orthorhombic MnFe [Cmmm, No. 65]
functional: PET-OMat-S (machine-learned potential)
lowest ω_opt(Γ) (< 0 if imaginary): 177.0 cm-1

trigonal ZrSnPtS6 [P3m1, No. 156]
functional: optPBE-vdW
volume: 22.5 Å³/atom

orthorhombic AlGaNAs [Pmc2_1, No. 26]
functional: HSE06
formation enthalpy: -0.52 eV/atom

orthorhombic CsLaLuF7 [Amm2, No. 38]
functional: SevenNet-0 (machine-learned potential)
remark: without LO-TO splitting
highest phonon wavenumber at q = 0 (without LO–TO splitting): 470 cm-1

MgLaNi4 [F-43m]
functional: PBEsol
dimensionless electron–phonon coupling λel-ph: 0.245
electron mean free path at 300 K: 5.330 nm

orthorhombic InAlGa2P2Bi2 [Amm2, No. 38]
functional: HSE06
calculated bandgap: 0.00 eV

rhombohedral Au2CuZn4 [R-3m, No. 166]
functional: PBEsol
formation enthalpy: -0.15 eV/atom

monoclinic AlGa2AsO7 [Cm, No. 8]
functional: r²SCAN
As-site bond length averaged over the 4 nearest neighbours: 1.670 Å

monoclinic ordered GaSb0.5As0.5 [Cm, No. 8]
functional: r²SCAN
average distance d_avg from As to the 4 nearest atoms: 2.500 Å
average distance d_avg from Sb to the 4 nearest atoms: 2.617 Å

tetragonal ordered MgGe0.5Sn0.5 [I4/mmm, No. 139]
functional: r2SCAN+D3(BJ)
N(E) within ~0.2 eV of EF: 0.344 states/eV per atom
average vF: 12.25 10⁵ m/s

trigonal TiPt2Se6 [P-3m1, No. 164], pressure: 8 GPa
functional: rVV10
lowest ω_opt(Γ) (< 0 if imaginary): 43.29 cm-1

hexagonal ZnTe [P6_422, No. 181], [0001] axis strained uniaxially by +2.25%
functional: HSE06
calculated bandgap: 1.36 eV
experimental value: unstrained ZnTe (F-43m): band gap = 2.39 eV (2 K)

BaCa3Pd [Pm-3m]
functional: TPSS
remark: doubtful
N(E) within ~0.2 eV of EF: 0.914 states/eV per atom

Sr2AlAsO6 [Fm-3m], +2% uniaxial strain along [111], other dimensions held
functional: r²SCAN
E_strained − E_unstrained: 5.374 meV atom⁻¹
uniaxial tensile stress (negative in compression): 7.862 GPa

rhombohedral Ca2CuZn3 [R-3m, No. 166]
functional: vdW-DF-C09
formation enthalpy: -0.25 eV/atom

tetragonal Sc2CoAg [P4/mmm, No. 123], pressure: 1.5 GPa
functional: HSE06
total magnetic moment per atom: 0.26 Bohr magnetons per atom

AlB2-type TaB2 [P6/mmm, No. 191]
functional: PET-MAD-S 1.6 (machine-learned potential)
volume: 9.1 Å³/atom
experimental value: volume = 8.98 Å³/atom (diffraction)

tetragonal La2NiP2 [I4/mmm, No. 139]
functional: HSE06
lowest ω_opt(Γ) (< 0 if imaginary): 65.21 cm-1

YCd2SbO6 [R3]
functional: r2SCAN+rVV10
hole eff. mass (directional harmonic avg.): 2.920 mₑ

MnHfO3 [R-3]
functional: r²SCAN
calculated direct gap Eg,dir: 3.356 eV

tetragonal LaTaO4 [I4_1/amd, No. 141]
functional: PBEsol
lowest ω_opt(Γ) (< 0 if imaginary): 78.09 cm-1

tetragonal Ga2GeTe [I-42d, No. 122], +3% (001) biaxial strain
functional: LDA
E_strained − E_unstrained: 12.15 meV atom⁻¹
⟨σ∥⟩ (tension positive): 2.413 GPa

Na4GaBr5 [I4/m]
functional: PET-OMat-S (machine-learned potential)
formation enthalpy: -1.48 eV/atom

LaZnAs [P63/mmc]
functional: PET-MAD-S 1.6 (machine-learned potential)
volume: 22.6 Å³/atom